{"compound": "Hf₃NbFe₈", "space_group": "P3m1, no. 156", "system": "in the ferromagnetic phase", "method": "r2SCAN", "net magnetization [μB/atom]": 1.27}
{"compound": "TiSi2C2Sn", "space_group": "Imm2", "method": "optB88-vdW", "net magnetization [μB/atom]": 0.17}
{"compound": "FeNiCl₄", "space_group": "C2/m, no. 12", "system": "uniaxial strain ∥ [010]: +1.6%, transverse dimensions constant", "method": "rev-vdW-DF2", "net magnetization [μB/atom]": 1.00}
{"compound": "WCo₃PtFe₃", "space_group": "P4̄m2, no. 115", "method": "r2SCAN", "net magnetization [μB/atom]": 1.29}
{"compound": "VWSe₂Te₂", "space_group": "P3m1, no. 156", "method": "PBE+D3(BJ)", "net magnetization [μB/atom]": 0.14}
{"compound": "Mn", "space_group": "Im-3m", "method": "r2SCAN", "remark": "not the ground state; doubtful", "net magnetization [μB/atom]": 1.15}
{"compound": "BaTi3O6", "space_group": "P4/mmm", "method": "TPSS", "net magnetization [μB/atom]": 0.18}
{"compound": "MnCoPd", "space_group": "P3m1, no. 156", "method": "LDA", "net magnetization [μB/atom]": 1.75}
{"compound": "Ru2Co", "space_group": "P63/mmc", "method": "PBE", "remark": "doubtful", "net magnetization [μB/atom]": 0.35}
{"compound": "CdCl2-type nickel chloride", "system": "biaxially strained by -3% in the (0001) plane", "method": "HSEsol", "net magnetization [μB/atom]": 0.67}
{"compound": "Heusler Ni2MnSn", "space_group": "Fm-3m", "system": "+1.6% biaxial strain in the (111) plane", "expt.": "unstrained Ni2MnSn (L21, Fm-3m): saturation moment per atom = 1.05 μB (spontaneous magnetisation at 4.2 or 5 K)", "method": "BLYP", "net magnetization [μB/atom]": 1.00}
{"compound": "cubic perovskite SrCoO3", "space_group": "Pm-3m", "expt.": "saturation moment per atom = 0.5 μB (cubic perovskite)", "method": "HSE06", "net magnetization [μB/atom]": 0.83}
{"compound": "RuCo", "space_group": "Pm3̄m, no. 221", "method": "WC", "net magnetization [μB/atom]": 0.77}
{"compound": "NbMnC", "space_group": "I4̄m2, no. 119", "method": "r2SCAN", "net magnetization [μB/atom]": 0.87}
{"compound": "RuRhCo2", "space_group": "Cm", "system": "+2% biaxial strain in the (010) plane, other dimensions held", "method": "PBE", "net magnetization [μB/atom]": 0.85}
{"compound": "CoNi₃", "space_group": "R3̄m, no. 166", "expt.": "CoNi3 (Fm-3m): saturation moment per atom = 0.9 μB (extrapolated to 0 K and infinite field, magnetic induction)", "method": "WC", "net magnetization [μB/atom]": 0.86}
{"compound": "Tb₃Al", "space_group": "Pm3̄m, no. 221", "system": "+1% strain applied along the [111] axis", "method": "rSCAN", "net magnetization [μB/atom]": 4.95}
{"compound": "pseudobrookite ferric titanate", "system": "biaxially strained by -1.5% in the (100) plane", "method": "PBEsol", "net magnetization [μB/atom]": 0.00}
{"compound": "Fe₃Co₄Pt", "space_group": "Cmmm, no. 65", "method": "PW91", "net magnetization [μB/atom]": 1.89}
{"compound": "Ba5Ti4VO15", "space_group": "Cmmm", "method": "PBE+U", "net magnetization [μB/atom]": 0.04}
{"compound": "TiCr₄C₅", "space_group": "R3̄m, no. 166", "method": "PBEsol", "net magnetization [μB/atom]": 0.43}
{"compound": "MnPdCoCu₅", "space_group": "Pmm2, no. 25", "method": "PBE", "net magnetization [μB/atom]": 0.64}
{"compound": "Mn2TiMoO7", "space_group": "Cm", "method": "PBEsol+U", "net magnetization [μB/atom]": 0.91}
{"compound": "ζ-Mn2N", "space_group": "Pbcn", "system": "+2.4% uniaxial strain along [001]", "method": "PW91", "net magnetization [μB/atom]": 1.30}
{"compound": "MnPS3", "space_group": "C2/m", "system": "-3% uniaxial strain along [100]", "method": "LDA", "net magnetization [μB/atom]": 0.00}
{"compound": "MnTi2O4", "space_group": "Fd-3m", "system": "+3% uniaxial strain along [001], other dimensions held", "method": "PBEsol", "net magnetization [μB/atom]": 0.52}
{"compound": "NiCoIn", "space_group": "P63/mmc", "system": "at 16 GPa", "method": "SCAN", "remark": "doubtful", "net magnetization [μB/atom]": 0.51}
{"compound": "Li2NiAlO4", "space_group": "C2/m", "system": "-1.5% biaxial strain in the (001) plane", "method": "PBE", "net magnetization [μB/atom]": 0.12}
{"compound": "BaCoCO₂", "space_group": "P4/mmm, no. 123", "method": "PBEsol", "net magnetization [μB/atom]": 0.16}
{"compound": "Cr₄AlS₈", "space_group": "F4̄3m, no. 216", "system": "using the Mo₄AlS₈ cell parameters", "method": "HSEsol", "net magnetization [μB/atom]": 0.85}
{"compound": "Ba₂SrMn₃O₉", "space_group": "P6₃/mmc, no. 194", "method": "r2SCAN", "net magnetization [μB/atom]": 0.00}
{"compound": "SrMn₂BiO₆", "space_group": "I4mm, no. 107", "method": "PBEsol+U", "net magnetization [μB/atom]": 0.70}